Computed values

| compound | space group | system | theory | remark | computed smallest direct gap [eV] | experiment |
|---|---|---|---|---|---|---|
| Ge3CO8 | Cmmm | - | PBEsol | - | 0.742 | - |
| cubic Mg4PbSiO8 | F-43m | - | PBEsol+U | - | 1.772 | - |
| ordered Hf0.5Zr0.5S2 | - | free-standing 2D crystal | PBE0@PBE | - | 2.885 | - |
| orthorhombic SrAl2HfO6 | Imm2 | using the SrAl2TiO6 cell parameters | HSEsol | - | 5.492 | - |
| cubic ordered Al0.75Ga0.25Sb | P-43m | - | HSE06@PBE | - | 1.279 | - |
| orthorhombic BaPbZr2O6 | Pmm2 | - | HSE06@PBE | - | 4.881 | - |
| monoclinic ordered Sc0.25Ga0.25Al0.5N | Pm | - | GW (G0W0 from PBE) | - | 4.603 | - |
| wurtzite GaAs | P63mc | at 2 GPa | PBE | - | 0.362 | GaAs (cubic, F-43m) at ambient pressure: band gap = 1.4 eV (298 K) |
| tetragonal ordered CdS0.5Se0.5 | P-4m2 | +2% axial strain in the [100] direction | PBEsol | - | 0.654 | - |
| LiGaGe-type LiZnSb | - | - | r²SCAN+rVV10 | - | 0.778 | - |
| HfPtS4 | - | free-standing 2D crystal, biaxially strained in plane by +1.5% | HSE03 | - | 1.978 | - |
| tetragonal ordered Mo0.5W0.5O3 | P4mm | +1.2% biaxial strain parallel to (110) | PBE | doubtful: the cells may differ in a second way, such as a distortion that only some of them made, so their differences needn't come from the stated change | 0.392 | - |
| monoclinic Zr3GeO8 | C2/m | using the Sn3GeO8 cell parameters | MS2 | - | 2.753 | - |
| ScGaAl2O6 | R3 | +4.5% biaxial strain in the (0001) plane | GW (G0W0 from PBE) | - | 5.049 | - |
| SnGeRhVS6 | - | free-standing 2D crystal | PBEsol | - | 0.481 | - |
| monoclinic Si2GeO6 | C2 | +0.75% axial strain in the [100] direction | PBE0@PBE | - | 7.445 | - |
| rhombohedral ordered Sc0.5In0.5N | R-3m | +2% biaxial strain parallel to (11-20) | HSE06+SOC | - | 3.376 | - |
| 3R-MoS2 | R3m | -0.5% biaxial strain parallel to (0001) | PBE | - | 1.830 | - |
| orthorhombic Pb2LaNbO6 | Pmm2 | -2% axial strain in the [001] direction | PBE0@PBE | - | 3.841 | - |
| 2H-SiC | P63mc | +1.5% biaxial strain in the (0001) plane, other dimensions held | GW (G0W0 from LDA) | - | 4.809 | unstrained SiC (3C, F-43m): smallest direct gap = 6.0 eV (298 K) |
| ilmenite-type LiTaO3 | R-3 | - | LDA | - | 4.425 | LiTaO3 (R3c): smallest direct gap = 4.9 eV (298 K) |
| HfO2 | P42/nmc | -1% biaxial strain in the (001) plane | revPBE | - | 5.000 | unstrained HfO2 (monoclinic, P21/c): smallest direct gap = 5.61 eV (powder, 300 K, diffuse reflectance) |
| tetragonal Sc2AlN3 | I4/mmm | +3% axial strain in the [110] direction | GW (G0W0 from PBEsol) | - | 1.556 | - |
| monoclinic ZrSi2N4 | Pm | using the GeSi2N4 cell parameters | GFN1-xTB (tight binding) | - | 1.028 | - |
| tetragonal Ba2TiPbO6 | P4/mmm | - | PBEsol | - | 1.192 | - |
| rhombohedral AlBN2 | R3m | - | GW (G0W0 from PBE) | - | 5.526 | - |
| orthorhombic ordered Sn0.5Ge0.25Si0.25O2 | Cmmm | under uniaxial strain of +2.4% in the [001] direction, other dimensions fixed | HSE06@PBE | - | 2.914 | - |
| beta-GaAlO3 | - | -2% biaxial strain parallel to (001) | PBE0@PBE | - | 6.444 | GaAlO3 (alloy, R-3c): band gap = 6.45 eV (film, XPS energy-loss onset) |
| rhombohedral CdTiPAs | R3m | -2% biaxial strain parallel to (0001) | r2SCAN | - | 1.519 | - |
| alpha-GeTe | - | +2% biaxial strain parallel to (0001) | HSE03 | - | 0.618 | - |
| rhombohedral Mg2PI | R3m | - | PBE+D3(BJ) | - | 1.151 | - |
| tetragonal Ba2AlTaO6 | P4/mmm | - | PBE0 | - | 3.400 | - |